Simulation summary

| formula | symmetry | case | method | remark | result | measured |
|---|---|---|---|---|---|---|
| hexagonal Na2CO3 | - | (0001) biaxial strain, ε = +3% | GGA-PBE | - | V/N 13 Å³ per atom | unstrained Na2CO3 (C2/m): volume = 11.52 Å³/atom (diffraction) |
| Hf2CaBaO6 | Imm2, No. 44 | - | GGA-PBEsol | doubtful | hole conductivity effective mass (directional harmonic mean) 0.965 m₀ | - |
| Ru3Ta | Pm-3m, No. 221 | +0.5% uniaxial deformation along [110] | vdW-DF-C09 | doubtful: the k-mesh, or the interpolation on it, may be too coarse | strain energy 0.449 meV per atom; σ_uniaxial (tensile > 0) 1.951 GPa | - |
| Hg4Cd2S3Te3 | P3m1, No. 156 | - | Stillinger-Weber (force field) | - | V/N 29 Å³ per atom | - |
| WHfO5 | Pmn21, No. 31 | - | HSE06@PBE | - | theoretical band-gap energy 2.6 eV | - |
| PbSnSSe | R3m | - | MACE-MPA-0 (machine-learned potential) | - | enthalpy of formation -0.5 eV atom⁻¹ | - |
| TiSnSr2O6 | P4/mmm, No. 123 | starting from the P4mm structure | GGA-PBEsol | - | V/N 13 Å³ per atom | - |
| Nb2Al | P63/mmc, No. 194 | - | r2SCAN+rVV10 | - | near-Fermi-level density of states (DOS, window half-width ≈ 0.2 eV) 0.672 states/eV per atom | - |
| Sc2Ge2O5 | P-3m1 | - | LDA (VWN) | - | theoretical direct gap Eg,dir 1.000 eV | - |
| GeNbCSn | P3m1 | - | r²SCAN | - | near-Fermi-level density of states (DOS, window half-width ≈ 0.2 eV) 0.622 states/eV per atom; average band velocity magnitude at EF 3.934 10⁵ m/s | - |
| NbTaAl2O8 | Cm, No. 8 | +3% uniaxial deformation along [100] | GGA-PBEsol | - | theoretical direct gap Eg,dir 3.021 eV | - |
| Ru3Ta3Nb2 | R-3m, No. 166 | pressure: 6 GPa | PW91 | - | near-Fermi-level density of states (DOS, window half-width ≈ 0.2 eV) 0.973 states/eV per atom | - |
| LaRbAsCl | R3m, No. 160 | (0001) biaxial strain, ε = -0.5% | GGA-PBEsol | - | lattice parameter along the a axis 4.410 Å; length of lattice vector c 23.23 Å; density 4.263 g/cm3; average distance from each atom to its closest neighbor 3.080 Å; shortest bond length from As to its first coordination sphere 2.885 Å; longest As bond length in the first coordination shell 2.885 Å | - |
| NaI | Fm-3m, No. 225 | (110) biaxial strain, ε = +1.6% | PW91 | - | V/N 35 Å³ per atom | unstrained NaI (Fm-3m): volume = 33.90 Å³/atom (diffraction) |
| MgCdSSe | Cm, No. 8 | - | PET-OMat-S (machine-learned potential) | - | V/N 26 Å³ per atom | - |
| K2S3 | Cmc21, No. 36 | +3% (001) biaxial strain, out-of-plane dimension fixed | WC | - | theoretical direct gap Eg,dir 1.277 eV | - |
| TaInC2 | P63mc, No. 186 | in the InVC2 lattice | GGA-PBEsol | without LO-TO splitting | maximum zone-center phonon frequency (no LO-TO splitting) 926 cm^-1 | - |
| Mn9LaMg2 | P63/mmc, No. 194 | - | GGA-PBE | - | highest spin magnetic moment among all atomic sites 2.710 Bohr magnetons | - |
| SnO2 | Fd-3m, No. 227 | - | GLLB-SC | - | theoretical band-gap energy 4.6 eV | SnO2 (rutile, P42/mnm): band gap = 3.8 eV (powder, UV-vis-NIR diffuse reflectance) |
| Zn5Se2Te3 | R3m, No. 160 | - | PET-OMAD-S (machine-learned potential) | - | elastic modulus C44 20.84 GPa; Voigt-Reuss-Hill Poisson ratio ν_VRH 0.302; longitudinal acoustic velocity (polycrystalline average) 3.915 km s⁻¹; speed of sound (shear waves, polycrystal) 2.084 km s⁻¹; Debye temperature from elastic constants 234.8 K | - |
| Ta2H | C2/m, No. 12 | - | vdW-DF-cx | doubtful: it includes the strain energy of another functional's geometry | enthalpy of formation -0.1 eV atom⁻¹ | Ta2H (phase not stated): formation enthalpy = -32.6 kJ/mol (single crystal, 298 K) |
| WGeSi | Cmmm, No. 65 | (001) biaxial strain, ε = +2.4% | SevenNet-l3i5 (machine-learned potential) | - | V/N 15 Å³ per atom | - |
| FeAgK2F6 | Fm-3m, No. 225 | ε = +2% along [111], all other strain components zero | GGA-PBE | not the ground state | average distance from each atom to its closest neighbor 2.241 Å; shortest bond length from Ag to its first coordination sphere 2.422 Å; longest Ag bond length in the first coordination shell 2.422 Å | - |
| Ga2SiTe | P3m1, No. 156 | (0001) biaxial strain, ε = +1% | PBE+D3(BJ) | without LO-TO splitting | maximum zone-center phonon frequency (no LO-TO splitting) 369 cm^-1 | - |